How well do first-principles methods describe Ag2TiO3 (C2/c)?

Volume: calculated: r²SCAN 13.3 Å³/atom; r2SCAN+rVV10 12.92 Å³/atom; HSE06 13.62 Å³/atom; r2SCAN+U 13.45 Å³/atom; HSEsol 13.09 Å³/atom | lab: 13.18 Å³/atom (diffraction)